Simulation summary

Experimentally, CO2 (Pa-3) at ambient pressure has a volume of 14.82 Å³/atom (150 K, diffraction). PBEsol+D3 gives CO2 [P42/mnm] (at 2 GPa) a volume of 12.0 Å³/atom.
DFT-PBEsol predicts that Ga$_{3}$CuPd$_{4}$Ce$_{2}$ [P-4m2] has a volume of 18.0 Å³/atom.